First-principles data

orthorhombic Ag2GeSTe2 (space group Cmc21)
functional: GGA-PBEsol
reflectance R at λ = 589 nm: 29.98 %
n at 589 nm: 2.906
optical extinction coefficient at a wavelength of 589 nm: 1.159
n at 193 nm: 1.534
optical extinction coefficient at a wavelength of 193 nm: 1.944

orthorhombic CoNi5Cu10 (space group Cmmm)
functional: r2SCAN meta-GGA
ΔEf: 0.07 eV per atom

tetragonal Ta4CoP (space group P4/mcc)
functional: GGA-PBEsol
cell volume per atom: 15.3 Å3/atom

rhombohedral BeMg6Te7 (space group R3)
functional: r2SCAN-L
ΔEf: -0.91 eV per atom

orthorhombic Hf3NbC3N (space group Amm2)
functional: PET-MAD-S 1.6 (machine-learned potential)
K0: 230 GPa

InAl5P6 (space group C222)
functional: GFN1-xTB (tight binding)
elastic Debye temperature θD: 417.1 K

Na2BeGeP2 (space group P3m1)
functional: MN12-SX
theoretical minimum direct band gap: 2.374 eV

orthorhombic Y2ScZn6Al6 (space group Fmmm), [001] axis strained uniaxially by +2.4%
functional: HSE06 hybrid DFT
cell volume per atom: 18.4 Å3/atom

tetragonal BaRu2SiP (space group I4mm), [001] axis strained uniaxially by -3%
functional: r2SCAN+SOC
density of electronic states g(E) within roughly 0.2 eV on either side of the Fermi level: 0.392 states/eV per atom
strain-induced change in total energy: 3.309 meV atom⁻¹
uniaxial stress (+ tensile, − compressive): -1.886 GPa

tetragonal ZrSiS (space group P4/nmm)
functional: r2SCAN meta-GGA
remark: without LO-TO splitting
ω_max(Γ): 352 cm^-1
measured: highest zone-centre phonon = 347 cm⁻¹ (tetragonal PbFCl-type, single crystal, 300 K, Raman spectroscopy)

tetragonal Ge (space group P43212), ε_biax = +1% in the (001) plane
functional: HSE06 hybrid DFT
electron effective mass: 0.10 m0
measured: unstrained Ge (Fd-3m): electron mass = 0.082 m_e (light electrons (smaller of two masses))

tetragonal Au4MnTe4 (space group I-42m)
functional: GGA-PBEsol
cell volume per atom: 26.6 Å3/atom